Calculated properties

rock salt ZrN, -1.6% biaxial strain in the (111) plane | DFT-HSE06 | electronic density of states near the Fermi level (within about 0.2 eV) 0.273 states/eV per atom | average band velocity magnitude at E$_{F}$ 11.80 10⁵ m/s | mean in-plane stress (negative in compression) -7.498 GPa
ScZn$_{2}$Ga [P4/mmm] | TPSS | enthalpy of formation -0.40 eV per atom
TaNiCu [P-6m2] | DFT-HSE06 | lowest ω$_{opt}$(Γ) (< 0 if imaginary) 73.16 cm-1
Ba2IrZnO6 [Fm-3m] | MS-B86bl (remark: not the ground state) | maximum atom-resolved spin moment 1.489 μB
ordered Ba$_{2}$Si$_{0.5}$Ge$_{0.5}$O$_{4}$ [Pmn2$_{1}$], at 16 GPa | PBE0-1/3 | cell volume per atom 14.1 A^3/atom
ordered Cd$_{0.25}$Zn$_{0.75}$S$_{0.75}$Te$_{0.25}$ [P3m1], -1.5% uniaxial strain along [1-100] | DFT-HSE06 | cell volume per atom 23.4 A^3/atom
ordered Sr$_{0.5}$Ca$_{0.5}$AuGa [P-3m1] | DFT-r2SCAN | enthalpy of formation -0.73 eV per atom
Ir$_{4}$Cu$_{3}$ [R3], at 5 GPa | DFT-HSE06 (remark: without LO-TO splitting) | maximum zone-center phonon frequency (no LO-TO splitting) 235 cm-1
Ta$_{4}$CuNi$_{2}$ [Cmmm] | DFT-PBEsol | bulk modulus K 221 GPa
CaO [P6$_{3}$/mmc], +1.5% biaxial strain in the (0001) plane | DFT-PBEsol (remark: without LO-TO splitting) | maximum zone-center phonon frequency (no LO-TO splitting) 511 cm-1; vs measured: unstrained CaO (Fm-3m): highest zone-centre phonon = 295 cm⁻¹ (infrared dielectric response)
LiLuPtSn [F-43m] | DFT-PBEsol | enthalpy of formation -0.93 eV per atom
ZrSn$_{2}$S$_{4}$Se$_{2}$ [Cm] | rVV10 | cell volume per atom 24.9 A^3/atom
Be$_{2}$CdS$_{2}$Se [Cmc2$_{1}$] | DFT-r2SCAN | total (electronic + ionic) dielectric constant 9.2
ordered Ba$_{0.8}$Sr$_{0.2}$O [I4/m], +3.38% shear strain between [110] and [001] | DFT-PBEsol | lowest ω$_{opt}$(Γ) (< 0 if imaginary) 51.56 cm-1 | average high-frequency dielectric constant 4.230 | orientationally averaged refractive index in the long-wavelength limit 2.057
Ti$_{4}$AsPS$_{4}$ [P2/m] | DFT (LDA) | computed bandgap 0.00 eV
CuAl$_{2}$PSe$_{2}$ [I-4m2] | optB86b-vdW (remark: doubtful: it includes the strain energy of another functional's geometry) | enthalpy of formation -0.63 eV per atom
ordered LiGaSe$_{0.5}$Te$_{1.5}$ [C2] | DFT (LDA) (remark: doubtful) | CBM effective mass 0.45 m0
ordered InP$_{0.25}$As$_{0.25}$Sb$_{0.5}$ [Pmm2], at 1.5 GPa | MS1 | cell volume per atom 30.2 A^3/atom
HfMoB$_{4}$ [P6/mmm] | PET-OMAD-S (machine-learned potential) | enthalpy of formation -0.69 eV per atom
AgSn [I4$_{1}$/amd] | DFT-PBEsol | in-plane ρλ product 11.38 10⁻¹⁶ Ω m² | ρλ figure of merit for c-axis transport 9.100 10⁻¹⁶ Ω m²
Sc$_{4}$TiVPt$_{6}$ [C2/m] | AM05 (remark: doubtful: it includes the strain energy of another functional's geometry) | enthalpy of formation -0.92 eV per atom
WFe$_{2}$ScN [P4/mmm] | DFT-PBEsol | electronic density of states near the Fermi level (within about 0.4 eV) 0.854 states/eV per atom | shear modulus (VRH average) 90.94 GPa | isotropic Young's modulus in the Voigt–Reuss–Hill (VRH) scheme 236.6 GPa | largest normal-mode wavenumber at the simulation cell's Brillouin-zone center 787.3 cm-1 | maximum atom-resolved spin moment 1.461 μB | Poisson's ratio ν$_{H}$ in the Hill approximation 0.301
MgZnO2 [P3m1], -2% biaxial strain in the (0001) plane | DFT-PBEsol | E$_{strained}$ − E$_{unstrained}$ 6.765 meV per atom | mean in-plane stress (negative in compression) -4.279 GPa
Ga$_{2}$BiAsO$_{8}$ [Cmmm] | DFT (LDA) (remark: doubtful: the gap is so narrow that the bands may be crossed or inverted) | computed direct gap E$_{g}$,dir 0.528 eV